DFT results

Formula  Symmetry  Case  observed  Theory  Remark  Result
tetragonal TaFePtPd  I4̄m2  +2% biaxial strain in the (001) plane  -  r²SCAN  -  lattice strain perpendicular to the (001) planes -2.231 %
rhombohedral MnSiO₃  R3̄  -0.8% biaxial strain in the (0001) plane  -  HSE  -  calculated bandgap energy 5.3 eV
hexagonal Ti₃Ni₂Ag₃  P6̄2m  -  -  r²SCAN  -  density of states N(E) averaged over approximately E_F ± 0.2 eV 0.735 states/eV per atom
trigonal RbLiZnF₆  P312  -0.75% uniaxial strain along [0001]  -  PET-OMAD-S (machine-learned potential)  -  cell volume per atom 16 Å3/atom
Ca4AsSbO  I4mm  +1.6% biaxial strain in the (100) plane, other dimensions held  -  r²SCAN  without LO-TO splitting  highest Γ-point phonon frequency 371 1/cm
rhombohedral CsN₃  R3̄m  -  -  PBEsol+D3(BJ)  -  cell volume per atom 26 Å3/atom
TiMoTe4  P-6m2  -  -  r2SCAN+rVV10  -  density of states N(E) averaged over approximately E_F ± 0.2 eV 0.233 states/eV per atom
tetragonal Cs₂GeCl₄Br₂  I4/mmm  -  -  HSE  -  length of lattice vector a 7.624 Å; c-axis lattice parameter 10.47 Å; D_calc 3.493 g cm⁻³; avg. NN distance r_NN 2.674 Å
monoclinic ZrWMoN₂  Cc  -  -  SG4  -  ΔE_f -0.8 eV/atom
orthorhombic K₂AgF₃  Immm  -  -  r2SCAN+SOC  -  CBM effective mass 0.59 m₀
cubic ordered MgZn₀.₂₅Cd₀.₇₅Ga  P4̄3m  -  -  LDA  doubtful: it includes the strain energy of another functional's geometry  ΔE_f 0.0 eV/atom
In2AlPSb2  Cm  -  -  HSE  -  calculated bandgap energy 0.9 eV
tetragonal RbI₂  I4/mmm  -  -  GGA-PBEsol  without LO-TO splitting  highest Γ-point phonon frequency 161 1/cm
RbLiZrF6  P312  -  -  LDA  without LO-TO splitting  highest Γ-point phonon frequency 586 1/cm
trigonal Sn₂GeSi₉  P3m1  +2.4% uniaxial strain along [0001], other dimensions held  -  HSE  -  E_strained − E_unstrained 7.522 meV atom⁻¹; σ_uniaxial (tensile > 0) 4.362 GPa
tetragonal TaRh  P4/mmm  on the lattice of VRh  -  HSE12  -  density of states N(E) averaged over approximately E_F ± 0.2 eV 0.481 states/eV per atom; ⟨v_F⟩ 9.383 10⁵ m/s
HfZrSnSe6  P312  -1.5% biaxial strain in the (0001) plane, other dimensions held  -  r2SCAN+D3(BJ)  -  calculated bandgap energy 0.3 eV
orthorhombic In₅GaP₅Bi  Pmm2  -  -  GGA-PBEsol  -  density of states N(E) averaged over approximately E_F ± 0.4 eV 0.086 states/eV per atom
BaSe3  P-421m  +3.6% uniaxial strain along [100], other dimensions held  unstrained BaSe3 (P-421m): smallest direct gap = 1.7 eV (powder, optical absorption edge)  LDA  -  calculated direct gap E_g,dir 0.816 eV
monoclinic Ba₈P₄SO  C2/m  -  -  HSE  -  cell volume per atom 35 Å3/atom
MgTe  F-43m  -  a = 6.42 Å (zincblende); MgTe (wurtzite, P63mc): density = 3.85 g/cm³  r²SCAN  -  D_calc 3.742 g cm⁻³; avg. NN distance r_NN 2.797 Å; length of lattice vector a 6.460 Å; d_min(Mg–any atom) 2.797 Å
tetragonal SrZn₂P₄  I4/mmm  -  -  HSE  -  calculated bandgap energy 0.0 eV
cubic LuNi₄Ge  F4̄3m  -  -  HSE12s  -  density of states N(E) averaged over approximately E_F ± 0.2 eV 0.488 states/eV per atom; elastic constant C11 183.8 GPa; elastic constant C12 140.3 GPa; elastic constant C44 -153.4 GPa
monoclinic Mg₂ZrO₄  C2/m  -  -  PBEsol+U  -  CBM effective mass 0.77 m₀
tetragonal YRh₂NiB  P4/mmm  -2% uniaxial strain along [100]  -  r²SCAN  without LO-TO splitting  highest Γ-point phonon frequency 578 1/cm
triclinic CuMg₂As₂O₈  P1̄  -  -  r²SCAN  -  lowest zone-center optical phonon frequency (negative if imaginary) 117.5 1/cm
hexagonal Pd₂Cu₃In  P6̄2m  -  -  HISS  -  calculated bandgap energy 0.0 eV
orthorhombic Ba₆ZrSe₅S₃  Fmm2  -  -  r²SCAN  -  cell volume per atom 36 Å3/atom
Ni3In2Bi  P6/mmm  -  -  SevenNet-0 (machine-learned potential)  -  Hill-averaged shear modulus G_H 26.91 GPa; Young's modulus E in the Hill approximation 74.57 GPa; elastic constant C11 149.7 GPa; elastic constant C12 101.3 GPa; elastic constant C13 82.08 GPa; elastic constant C33 146.7 GPa
Sc2RuCo  Fm-3m  -  -  WC  doubtful: the average over energy may be far from the value at the Fermi level itself, and can even change the other way  density of states N(E) averaged over approximately E_F ± 0.2 eV 0.612 states/eV per atom
tetragonal LaNiAs  I4₁md  -  -  SevenNet-0 (machine-learned potential)  -  cell volume per atom 21 Å3/atom
NaPbSeI  R3m  -  -  PET-MAD-S 1.6 (machine-learned potential)  -  elastic constant C44 16.61 GPa; VRH Poisson's ratio 0.269; polycrystalline P-wave velocity 2.801 km/s; v_t (polycrystal) 1.576 km/s; Θ_D (elastic) 164.7 K